Computed values

According to DFT (r2SCAN), ScHOSe (P21/m) has a static dielectric constant of 16.3. According to SevenNet-0 (machine-learned potential), antifluorite magnesium silicide (-2% isotropic strain within the (111) plane) has a volume of 21.0 Å³ per atom. Measurements on unstrained Mg2Si (Fm-3m) find a volume of 21.34 Å³/atom (diffraction). According to DFT (PBEsol), La4Al2O (I4/mmm) has a resistivity at 300 K of 127.2 μΩ cm. According to PET-OMat-S (machine-learned potential), HfMnPdRh (F-43m) has a volume of 16.2 Å³ per atom. At the SevenNet-l3i5 (machine-learned potential) level, Y3RhIn2Al3 (P-62m) shows a lowest optical phonon at the zone centre (negative if imaginary) of 79.90 cm⁻¹. At the hybrid DFT (HSE06) level, Ga3AsS2 (Immm) shows a lowest optical phonon at the zone centre (negative if imaginary) of -60.20 cm⁻¹. According to MACE-MPA-0 (machine-learned potential), CaAg5 (F-43m) has a shear modulus (Hill average) of 23.72 GPa, a Young's modulus (Hill average) of 62.85 GPa, an elastic constant C11 of 83.36 GPa, an elastic constant C12 of 48.16 GPa, an elastic constant C44 of 28.96 GPa and a Poisson's ratio (Hill average) of 0.325. According to DFT (r2SCAN), Ba4SbICl4 (Cm) (remark: doubtful: differences from other cells or methods may come from unequal k-meshes, smearings or other settings) has a mean electronic relative permittivity of 3.865.